{"compound": "GaN2Ti4", "space_group": "Cmcm", "system": "pH: 7", "method": "a Pourbaix diagram (r2SCAN, with tabulated energies of ions and oxides)", "Pourbaix decomposition energy at pH 7 and 0 V [eV atom⁻¹]": 1.78, "fraction of atoms, not counting oxygen and hydrogen, that pass into solution or the gas phase at pH 7 and a potential of 0 V [%]": 29, "Pilling–Bedworth ratio for the O-containing solids formed at pH 7 and 0 V": 1.7}
{"compound": "Cu2O4Sr", "space_group": "I41/a", "system": "pH: 7", "method": "a Pourbaix diagram (r2SCAN, with tabulated energies of ions and oxides)", "Pourbaix decomposition energy at pH 7 and 0 V [eV atom⁻¹]": 0.80, "fraction of atoms, not counting oxygen and hydrogen, that pass into solution or the gas phase at pH 7 and a potential of 0 V [%]": 33, "Pilling–Bedworth ratio for the O-containing solids formed at pH 7 and 0 V": 0.0}